Calculated properties

| Crystal | Symmetry | System | Functional | Remark | Result | measured |
|---|---|---|---|---|---|---|
| intermetallic K₂Ga₇Sn | P-4m2 | - | r²SCAN+rVV10 | - | heat of formation -0.19 eV per atom | - |
| AuGaO2 | R-3m | - | HSE06 | - | calculated minimum direct energy gap 2.95 eV; calculated SOC-corrected band gap 0.98 eV; calculated density 10.30 g cm⁻³; E_hull (compound itself excluded from the hull) 31 meV/atom | - |
| Hf2TaW2C5 | P3m1 | dilute Cu solute | r2SCAN | - | Cu solution energy E_sol 2.26 eV; solution energy of Cu at the solubility limit 2.26 eV; misfit volume of Cu -0.8 Å3; heat of solution at saturation minus that from the element 0.00 eV | - |
| Ba3Bi2Zn2Sc2O5 | I4/mmm | (105) surface | r2SCAN | may be polar | surface energy σ 0.72 J m⁻² | - |
| cesium dysprosium magnesium selenide (CsDyMgSe₃) | Cmcm | (150) face | r²SCAN+rVV10 | - | surface energy σ 0.46 J m⁻² | - |
| BaRuO3 | R-3m | - | r2SCAN | - | maximum local magnetic moment 0.86 μB; magnetization 0.00 T; min(E_non-FM) − E_FM -5 meV per magnetic atom | BaRuO3 (3C cubic perovskite, Pm-3m): saturation moment per atom = 0.16 μB |
| scandium zirconium tungsten nitride (Sc₄Zr₃WN₈) | R-3m | - | PBEsol | - | calculated density 6.99 g cm⁻³; E_hull (compound itself excluded from the hull) 39 meV/atom; DOS at the Fermi level 0.28 per eV per atom | - |
| (01-12)-oriented Hf₇CaC₄N₄ surface | R3m | - | r2SCAN | on the CaHf3C2N2 side of (01−12), C next to Hf, H to C | r2SCAN energy of CH₄ fragments coadsorbed on neighboring sites 0.05 eV | - |